Computed values

Compound & Symmetry & System & Functional & Remark & Result & measured \\
\hline
Ag1 F2 H1 Li2 & P-3m1 & -0.75% isotropic strain within the (0001) plane & PBE+D3(BJ) & - & energy relative to the unstrained cell 0.433 meV/atom; mean in-plane stress, positive in tension -0.926 GPa & - \\
antiperovskite Ca3NSb & - & - & MACE-MPA-0 (machine-learned potential) & - & volume 23.1 Å³/atom & volume 22.87 Å³/atom (diffraction) \\
Ag1 Al1 & R-3m & - & DFT (r2SCAN) & - & volume 16.5 Å³/atom & - \\
Pt1 Se4 Ti1 & P2/m & - & PBE+D3(BJ) & - & volume 20.7 Å³/atom & - \\
Hf1 Te2 & P-3m1 & - & PBE+D3(BJ) & - & lattice constant a 3.883 Å; lattice constant c 6.559 Å; density 8.408 g/cm³; mean distance to the nearest neighbour 2.870 Å & a = 3.951, c = 6.659 Å (CdI2 type) \\
t-HfO2 & - & - & PET-OMAD-S (machine-learned potential) & - & lowest optical phonon at the zone centre (negative if imaginary) 89.06 cm⁻¹ & - \\
Ge7 Pb1 & P3m1 & -1% [0001] uniaxial strain & DFT-PBE & - & mean transverse strain 0.193 % & - \\
ordered CuIn0.5Ga0.5O2 & P-3m1 & +2% isotropic strain within the (10-10) plane & hybrid DFT (HSE06) & - & calculated smallest direct gap 2.574 eV & - \\
Bi1 Li2 Nb1 O6 & Amm2 & - & revPBE & doubtful & mean electron mass 0.68 m_e & - \\
ordered AlP0.25Sb0.75 & Pmm2 & +2% isotropic strain within the (001) plane & DFT-PBEsol & - & lattice constant a 4.319 Å; lattice constant b 8.661 Å; lattice constant c 5.841 Å; density 3.832 g/cm³; mean distance to the nearest neighbour 2.543 Å; shortest distance from Sb to its first shell of neighbours 2.657 Å & - \\
Ge1 O8 Zr3 & Amm2 & - & MACE-MPA-0+D3(BJ) (machine-learned potential) & - & lowest optical phonon at the zone centre (negative if imaginary) -36.89 cm⁻¹ & - \\
Al2 B3 Sb5 & I-4m2 & +0.5% isotropic strain within the (001) plane & DFT-PBE & - & volume 23.0 Å³/atom & - \\
C1 Nb1 Si1 W1 & R3m & - & DFT (r2SCAN) & - & energy of formation -0.14 eV/atom & - \\
cubic SrSnO3 & Pm-3m & - & DFT (r2SCAN) & doubtful: it includes the strain energy of another functional's geometry & energy of formation -2.51 eV/atom & - \\
ordered K0.5Na0.5Cl & P-3m1 & +1.5% isotropic strain within the (0001) plane & DFT-PBEsol & - & hole mass (harmonic mean over directions) 1.535 m_e & - \\
ordered Hf0.5Ti0.5WO4 & Cmm2 & -1.5% isotropic strain within the (001) plane & DFT (LDA) & - & density of states within about 0.4 eV of the Fermi level 0.492 states/eV per atom & - \\